Calculations on TiMoWNiGe8 in Pm with PBE yield a formation enthalpy of -0.1 eV atom⁻¹. Calculations on a neutral S self-interstitial in InPS4 in I-4, tetragonal (30-atom cell) with PBEsol+D3(BJ) yield a theoretical largest gap near E_F of 1.937 eV and a theoretical E_LUMO − E_HOMO of 1.937 eV. Experiment gives undoped InPS4 (I-4) a band gap of 3.44 eV. With PBE+D3(BJ), we obtain for rhombohedral AlBiO3(11-20) surface (8.1 Å film) an electron affinity χ of 2.4 eV. With LDA, we obtain for CsGaSe3(010) surface in P21/c, monoclinic (12.8 Å film) (remark: doubtful: it includes the strain energy of another functional's geometry) a surface energy σ of 0.2 J m⁻².